Simulation summary

* GaRhNiLaSb [P4/nmm], 121Sb nuclear gamma resonance (NGR) spectrum: r2SCAN antimony isomer shift referenced to InSb 2.26 mm/s, quadrupole coupling eQV_zz at the Sb site -2.05 mm/s, electric field gradient V$_{zz}$ at Sb 4.67 ×10²¹ V/m², η$_Q$(Sb) 0.00
* Pt$_2$Ni$_2$Fe$_3$ [C2/m]: r2SCAN absolute value of the spin moment μ$_S$ at the Fe site (SOC included) 3.12 μ_B, absolute value of the spin moment μ$_S$ at the Ni site (SOC included) 0.76 μ_B, absolute value of the spin moment μ$_S$ at the Pt site (SOC included) 0.41 μ_B, total spin magnetic moment with spin-orbit coupling 11.22 μB per formula unit
* IrSrSi$_3$ [I4mm]: r2SCAN resistivity–mean free path product along the worst axis 19.6 ×10⁻¹⁶ Ω m²
* ordered ZnSe$_{0.8}$S$_{0.2}$ [P3m1]: HSE06 theoretical band gap 2.47 eV; vs experimental value: ZnSe0.8S0.2 (P63mc): band gap 2.84 eV (nanostructure, UV-vis absorption edge)
* AgRbPS$_3$ [C2/m]: r2SCAN+rVV10 occupied S 3p band center relative to the valence band maximum -2.32 eV
* Mg$_4$Ca$_3$SrSi$_8$O$_{24}$ [P2]: r2SCAN shifted to the HSE06 gap direct absorption onset at α = 1 μm⁻¹ 7.11 eV, theoretical absorption onset relative to the band gap 0.15 eV, direct absorption onset at α = 10 μm⁻¹ 8.30 eV, direct optical absorption coefficient α at λ = 589 nm 0.00 per μm, ideal PCE at 0.5 μm absorber thickness (direct transitions only) 0.0 %
* Ag$_2$La$_2$O$_2$SeS [P4mm]: r2SCAN + SOC valence-band spin splitting Δ$_v$ 0.00 meV, SOC-induced conduction-band spin splitting 0.00 meV, spin-splitting parameter α of the conduction band 0.10 eV Å
* BiAg$_2$Pd$_8$ [C2/m]: r2SCAN electric field gradient V$_{zz}$ at Ag -0.61 ×10²¹ V/m², η$_Q$(Ag) 0.31, electric field gradient V$_{zz}$ at Bi 9.28 ×10²¹ V/m², η$_Q$(Bi) 0.50, modulus of the bismuth nuclear quadrupole coupling e²Qq/h 94.7 MHz, highest Bi NQR frequency 15.5 MHz
* ZnCu$_5$Ge [C2/c]: r2SCAN real permittivity ε′ at 633 nm -11, optical dielectric constant (imaginary part, 633 nm) 13
* Ti$_2$NiAg$_2$Se$_6$ [P$\bar{3}$1m]: r2SCAN Neel temperature 54 K, mean-field ordering temperature 67 K, asymptotic Curie temperature 18 K, energy span of the magnon dispersion 23 meV, maximum magnon velocity v$_{max}$ 7.0 km/s
* Ir$_2$BaGeAs [I4mm]: r2SCAN modulus of the germanium nuclear quadrupole coupling e²Qq/h 11.2 MHz, highest Ge NQR frequency 1.87 MHz, electric field gradient V$_{zz}$ at As -4.35 ×10²¹ V/m², η$_Q$(As) 0.00, modulus of the arsenic nuclear quadrupole coupling e²Qq/h 32.7 MHz, highest As NQR frequency 16.3 MHz
* Sn$_4$PtCo$_2$ [R$\bar{3}$m]: r2SCAN stiffness coefficient c$_{11}$ 149 GPa, stiffness coefficient c$_{12}$ 77.1 GPa, stiffness coefficient c$_{13}$ 74.7 GPa, stiffness coefficient c$_{33}$ 195 GPa, stiffness coefficient c$_{44}$ 77.2 GPa, stiffness coefficient c$_{14}$ -4.2 GPa
* Y2Zn2Si3 [Cmcm]: r2SCAN mean ε2 over 800–2500 nm (interband only, no Drude term) 52
* Cs2KNaTe2 [Ibam]: r2SCAN+rVV10 electric field gradient V$_{zz}$ at Cs 3.98 ×10²¹ V/m², η$_Q$(Cs) 0.29, modulus of the cesium nuclear quadrupole coupling e²Qq/h 0.330 MHz, highest Cs NQR frequency 0.070 MHz, electric field gradient V$_{zz}$ at K -1.04 ×10²¹ V/m², η$_Q$(K) 0.02
* PdHf$_6$C$_4$ [Cmcm]: r2SCAN resistivity–mean free path product along the worst axis 73.0 ×10⁻¹⁶ Ω m²
* Zn$_2$MgSr$_2$ [C2/c]: r2SCAN modulus of the magnesium nuclear quadrupole coupling e²Qq/h 2.28 MHz, highest Mg NQR frequency 0.604 MHz, electric field gradient V$_{zz}$ at Zn 2.07 ×10²¹ V/m², η$_Q$(Zn) 0.56, modulus of the zinc nuclear quadrupole coupling e²Qq/h 6.11 MHz, highest Zn NQR frequency 1.74 MHz
* Li$_2$O$_2$ [Immm]: r2SCAN bandgap pressure coefficient α$_P$ -0.1 meV/GPa, theoretical hydrostatic deformation potential of the gap (dE_g/dlnV) 0.01 eV, theoretical dE_g^dir/d ln V -0.88 eV, bulk modulus under hydrostatic loading 75.5 GPa; vs experimental value: Li2O2 (P63/mmc): bulk modulus 94.77 GPa (powder, synchrotron XRD in a diamond anvil cell to 57 GPa)
* InMnCu$_2$Se$_4$ [I$\bar{4}$2m]: r2SCAN net spin moment 0.50 μB/atom
* SnHf$_2$C [R3m]: r2SCAN (remark: metallic, and in good metals electrons carry most of the heat) carrier thermal conductivity at room temperature according to the Wiedemann–Franz law 53 W m-1 K-1, bulk/shear modulus ratio 1.50, longitudinal acoustic velocity 4.86 km/s, transverse elastic wave velocity v$_t$ 2.88 km/s, v$_m$ 3.19 km/s, characteristic Debye temperature Θ 367 K, minimum phonon thermal conductivity 0.88 W m-1 K-1
* C$_{28}$H$_{16}$N$_4$O$_2$S$_2$ [P$\bar{1}$]: r2SCAN+rVV10 C 2p orbital occupancy per atom 2.7, occupied C 2p band center relative to the valence band maximum -5.49 eV, H 1s orbital occupancy per atom 0.7, occupied H 1s band center relative to the valence band maximum -6.03 eV, O 2p orbital occupancy per atom 4.1, occupied O 2p band center relative to the valence band maximum -4.81 eV
* Y2TiSnO7 [Imma]: r2SCAN bulk modulus B 194 GPa
* PuLi$_2$Cs$_3$Cl$_9$ [P$\bar{3}$m1]: r2SCAN+U site-resolved magnetic moment (Pu) 3.86 μ_B
* AlAuV [P4/nmm]: r2SCAN d(log moment)/d(log volume) 7.57, bulk modulus under hydrostatic loading 118 GPa
* MnTa2Te4 [C2/m]: HSE06 theoretical band gap 0.00 eV